{"formula": "Cs2GeIF5", "sg": "R32", "xc": "r2SCANh", "E_f [eV per atom]": -2.64}
{"formula": "SrMg2As2", "sg": "P-3m1", "xc": "HSE", "calculated minimum vertical gap between the valence and conduction bands [eV]": 2.32}
{"formula": "Tl3PbXeF5", "sg": "P4/nmm", "xc": "r2SCAN+rVV10", "modulus of rigidity (G) [GPa]": 9, "modulus of elasticity in tension [GPa]": 22}
{"formula": "PtGeI6", "sg": "R-3, no. 148", "xc": "rev-vdW-DF2", "calculated bandgap [eV]": 0.48}
{"formula": "ReWB", "sg": "Ima2, no. 46", "xc": "r²SCAN", "magnetization M [μB/atom]": 0.00}
{"formula": "Tl3PS4", "sg": "C2/m", "xc": "r2SCAN+rVV10", "E_f [eV per atom]": -0.50}
{"formula": "TiRbF4", "sg": "Imma, no. 74", "xc": "r²SCAN", "magnetization M [μB/atom]": 0.00}
{"formula": "CsRbBr2", "sg": "P4/mmm", "xc": "r2SCAN+rVV10", "E_f [eV per atom]": -2.02}
{"formula": "CaCu5", "sg": "P6/mmm", "xc": "r²SCAN", "density [g cm⁻³]": 6.72, "cohesive energy (E_coh) [eV per atom]": 3.71, "total density of states (TDOS) at E_F [per eV per atom]": 0.38}
{"formula": "ScFe2O4", "sg": "Imma, no. 74", "xc": "GGA-PBE", "average volume per atom [A^3/atom]": 11.3}
{"formula": "SnHgCa", "sg": "P63mc, no. 186", "xc": "r²SCAN", "density [g cm⁻³]": 7.56, "formation energy ΔE_cp relative to the most competing phases [meV per atom]": -58, "cohesive energy (E_coh) [eV per atom]": 2.54, "total density of states (TDOS) at E_F [per eV per atom]": 0.115}
{"formula": "Ca3SrSi2O8", "sg": "P-3m1, no. 164", "xc": "r²SCAN", "E_f [eV per atom]": -3.25}
{"formula": "nitratine (NaNO3)", "sg": "R-3c", "experiment": "volume = 12.28 Å³/atom (diffraction)", "xc": "r2SCAN0", "average volume per atom [A^3/atom]": 12.0}
{"formula": "OsV2B2", "sg": "P4/mbm, no. 127", "xc": "GGA-PBE", "modulus of rigidity (G) [GPa]": 195, "modulus of elasticity in tension [GPa]": 480}
{"formula": "Ni3Mg5Li2O10", "sg": "P-1, no. 2", "case": "compare: mixture", "xc": "GGA-PBEsol", "V_PBEsol [A^3/atom]": 8.88, "PBEsol formation energy [eV per atom]": -1.960, "PBEsol max. site moment [μ_B]": 0.94}
{"formula": "InKS2", "sg": "R-3m, no. 166", "xc": "r²SCAN", "clamped-ion permittivity ε_∞ computed with the r2SCAN functional": 5.02}
{"formula": "Cr3Fe2O8", "sg": "C2/m, no. 12", "xc": "HSE", "calculated minimum vertical gap between the valence and conduction bands [eV]": 1.94, "density [g cm⁻³]": 4.60}
{"formula": "AuLiI4", "sg": "P-1, no. 2", "xc": "r2SCAN+rVV10", "E_f [eV per atom]": -0.49}
{"formula": "Rb2LiLaBr6", "sg": "Fm-3m", "xc": "r²SCAN", "bulk modulus B_0 [GPa]": 18}
{"formula": "MgHfF6", "sg": "P4/mmm", "xc": "r2SCAN0", "E_f [eV per atom]": -4.02}
{"formula": "Ba3SrHg2", "sg": "P4/mmm", "xc": "r²SCAN", "E_f [eV per atom]": -0.41}
{"formula": "GaZnRh4Co2", "sg": "R-3m, no. 166", "xc": "GGA-PBE", "average volume per atom [A^3/atom]": 13.4}
{"formula": "ReCa2NaH6", "sg": "P21/c, no. 14", "xc": "r²SCAN", "first-step weight loss due to H2 release [%]": 0.34}
{"formula": "Zn2RhLa", "sg": "Pnma, no. 62", "xc": "r²SCAN", "density [g cm⁻³]": 7.87, "cohesive energy (E_coh) [eV per atom]": 3.71, "total density of states (TDOS) at E_F [per eV per atom]": 0.23}
{"formula": "Cs7KPdP", "sg": "Pm", "xc": "r²SCAN", "E_f [eV per atom]": -0.16}
{"formula": "Bi2AuIrLa2", "sg": "P-4m2, no. 115", "xc": "r²SCAN", "E_f [eV per atom]": -0.88}
{"formula": "Cs2AsF7", "sg": "P4/nmm, no. 129", "xc": "r²SCAN", "magnetization M [μB/atom]": 0.00}
{"formula": "Tm3HoO6", "sg": "R3, no. 146", "xc": "GGA-PBE", "remark": "4f moments left out", "magnetization M [μB/atom]": 0.00}
{"formula": "EuAl3B", "sg": "Pm-3m", "xc": "r²SCAN", "modulus of rigidity (G) [GPa]": 22.1, "modulus of elasticity in tension [GPa]": 60}
{"formula": "Ta2NiSe2S3", "sg": "Cmc21, no. 36", "xc": "r2SCAN+rVV10", "density [g cm⁻³]": 6.72, "formation energy ΔE_cp relative to the most competing phases [meV per atom]": 17, "cohesive energy (E_coh) [eV per atom]": 5.50, "total density of states (TDOS) at E_F [per eV per atom]": 0.15}
{"formula": "LaMnRhSi2", "sg": "I-4m2", "xc": "r²SCAN", "average volume per atom [A^3/atom]": 17.8}
{"formula": "AgSnSe2", "sg": "R-3m", "experiment": "AgSnSe2 (Fm-3m): formation enthalpy = -124.9 kJ/mol (298 K)", "xc": "HSEsol", "E_f [eV per atom]": -0.33}